compound; symmetry; case; theory; result; experiment
Sc5In2N7; C2/m, No. 12; -; GGA-PBEsol; "cell parameter a 13.97 angstrom; lattice constant b 3.212 angstrom; cell parameter along the c axis 7.802 angstrom; ρ 5.650 g/cm³; average nearest-neighbor distance 2.232 angstrom; β angle of the conventional unit cell 111.9 degrees"; -
HfZrO4; R-3m; -; r²SCAN; "cell parameter a 3.580 angstrom; cell parameter along the c axis 35.08 angstrom; ρ 8.541 g/cm³; average nearest-neighbor distance 2.181 angstrom"; -
Ir2ZnSi2; P-3m1, No. 164; -; GGA-PBE; "cell parameter a 4.009 angstrom; ρ 11.07 g/cm³; average nearest-neighbor distance 2.423 angstrom; shortest center-to-vertex distance in the Ir coordination polyhedron 2.385 angstrom; maximum distance from Ir to its first-shell neighbors 2.575 angstrom"; -
TiTaSi4; F222, No. 22; -3% equibiaxial strain in (001); GGA-PBE; "cell parameter a 4.674 angstrom; lattice constant b 8.085 angstrom; cell parameter along the c axis 8.754 angstrom; ρ 6.850 g/cm³; average nearest-neighbor distance 2.548 angstrom; shortest center-to-vertex distance in the Ta coordination polyhedron 2.596 angstrom"; -
LiYFeF6; Cc, No. 9; -; PBE+U; "cell parameter a 5.269 angstrom; lattice constant b 9.054 angstrom; cell parameter along the c axis 9.833 angstrom; β angle of the conventional unit cell 90.20 degrees"; -
ordered MoSe1.5Te0.5; P3m1, No. 156; -1% equibiaxial strain in (0001); PBE+D3(BJ); "cell parameter a 3.298 angstrom; cell parameter along the c axis 13.02 angstrom; ρ 7.535 g/cm³; average nearest-neighbor distance 2.556 angstrom; shortest center-to-vertex distance in the Mo coordination polyhedron 2.521 angstrom; maximum distance from Mo to its first-shell neighbors 2.700 angstrom"; -
β-Y2Si2O7; C2/m; -; GGA-PBE; "cell parameter a 6.917 angstrom; lattice constant b 9.065 angstrom; cell parameter along the c axis 4.780 angstrom; ρ 3.919 g/cm³; average nearest-neighbor distance 1.755 angstrom; β angle of the conventional unit cell 102.0 degrees"; a = 6.9, b = 8.98, c = 4.72 Å (on the paper's own axes), density 4.02 g/cm³ (β, theoretical (X-ray) density)
MgZn2O3; P3m1, No. 156; -; r²SCAN; "cell parameter a 3.253 angstrom; cell parameter along the c axis 15.52 angstrom; ρ 4.742 g/cm³; average nearest-neighbor distance 1.972 angstrom; shortest center-to-vertex distance in the Mg coordination polyhedron 1.960 angstrom; maximum distance from Mg to its first-shell neighbors 1.978 angstrom"; -
LiInSn2O6; Pmm2, No. 25; -; GGA-PBEsol; "cell parameter a 3.453 angstrom; lattice constant b 7.924 angstrom; cell parameter along the c axis 5.038 angstrom; ρ 5.483 g/cm³; average nearest-neighbor distance 2.005 angstrom; shortest center-to-vertex distance in the O coordination polyhedron 1.935 angstrom"; -
AlB7P8; Imm2, No. 44; at 0.5 GPa; PBE+D3(BJ); "cell parameter a 3.266 angstrom; lattice constant b 26.98 angstrom; cell parameter along the c axis 5.757 angstrom; ρ 2.294 g/cm³; average nearest-neighbor distance 1.879 angstrom; shortest center-to-vertex distance in the Al coordination polyhedron 2.063 angstrom"; -
PdNi6Cu2Sn3; P-3m1, No. 164; at 4.5 GPa; GGA-PBEsol; "cell parameter a 4.159 angstrom; cell parameter along the c axis 10.23 angstrom; ρ 10.20 g/cm³; average nearest-neighbor distance 2.503 angstrom; shortest center-to-vertex distance in the Ni coordination polyhedron 2.480 angstrom; maximum distance from Ni to its first-shell neighbors 3.103 angstrom"; -
WMo2ReS8; P-6m2; -; PBE+D3(BJ); "cell parameter a 3.147 angstrom; cell parameter along the c axis 24.00 angstrom; ρ 6.602 g/cm³; average nearest-neighbor distance 2.400 angstrom"; -